{"formula": "orthorhombic LiSrSb", "sg": "Pnma, No. 62", "xc": "HSE", "calculated smallest direct gap [eV]": 1.21}
{"formula": "cubic ReTeSe", "sg": "F-43m, No. 216", "xc": "HSE", "calculated smallest direct gap [eV]": 1.12}
{"formula": "cubic CdO2", "sg": "Pa-3, No. 205", "xc": "HSEsol", "calculated smallest direct gap [eV]": 3.08, "calculated E_gap with SO coupling [eV]": 3.04, "density [g/cm^3]": 6.60, "E_compound − E_competing phases [meV atom⁻¹]": 163}
{"formula": "rhombohedral AlSiS", "sg": "R-3m, No. 166", "xc": "HSE", "calculated smallest direct gap [eV]": 2.14, "density [g/cm^3]": 2.09, "E_compound − E_competing phases [meV atom⁻¹]": 3}
{"formula": "monoclinic SrAl2O4", "xc": "r²SCANh", "calculated smallest direct gap [eV]": 5.88, "calculated E_gap with SO coupling [eV]": 5.79, "density [g/cm^3]": 3.58, "E_compound − E_competing phases [meV atom⁻¹]": -7, "measured": "band gap 6.5 eV, optical gap 6.5 eV (onset of fundamental absorption in VUV spectra)"}
{"formula": "tetragonal ordered Mg0.5Hg0.5SnP2", "sg": "I-4, No. 82", "xc": "HSE06+D3", "calculated smallest direct gap [eV]": 1.55, "density [g/cm^3]": 5.05, "E_compound − E_competing phases [meV atom⁻¹]": 53}
{"formula": "orthorhombic SrPd3O6", "sg": "Cmmm, No. 65", "xc": "HSE", "calculated smallest direct gap [eV]": 1.08}
{"formula": "trigonal BiGaTeO6", "sg": "P312, No. 149", "xc": "HSE", "calculated smallest direct gap [eV]": 3.74, "measured": "band gap 3.49 eV (298 K, UV-vis diffuse reflectance)"}
{"formula": "monoclinic TeSe5", "sg": "C2, No. 5", "xc": "HSE", "calculated smallest direct gap [eV]": 1.86, "calculated E_gap with SO coupling [eV]": 1.63}
{"formula": "rhombohedral Sr8Sb10O27", "sg": "R-3, No. 148", "xc": "r²SCAN", "calculated smallest direct gap [eV]": 0.16}
{"formula": "tetragonal Na2BaGeTe4", "sg": "I-42m, No. 121", "xc": "HSE", "calculated smallest direct gap [eV]": 0.84, "calculated E_gap with SO coupling [eV]": 0.85, "density [g/cm^3]": 4.82, "E_compound − E_competing phases [meV atom⁻¹]": 15}
{"formula": "orthorhombic ZnAlON", "sg": "Pmc21, No. 26", "xc": "HSE", "calculated smallest direct gap [eV]": 2.51}
{"formula": "monoclinic ScV2O6", "sg": "P21/c, No. 14", "xc": "r²SCAN+U", "calculated smallest direct gap [eV]": 0.56}
{"formula": "monoclinic Sr2DyMoO6", "sg": "P21/c, No. 14", "xc": "HSE", "remark": "4f levels left out", "calculated smallest direct gap [eV]": 1.38}
{"formula": "tetragonal Cu2CdSiS4", "sg": "I-42m, No. 121", "xc": "HSE", "calculated smallest direct gap [eV]": 2.37, "measured": "Cu2CdSiS4 (orthorhombic, Pmn21): band gap 2.45 eV"}
{"formula": "kesterite-type Cu2MgSnSe4", "xc": "HSE", "calculated smallest direct gap [eV]": 1.00}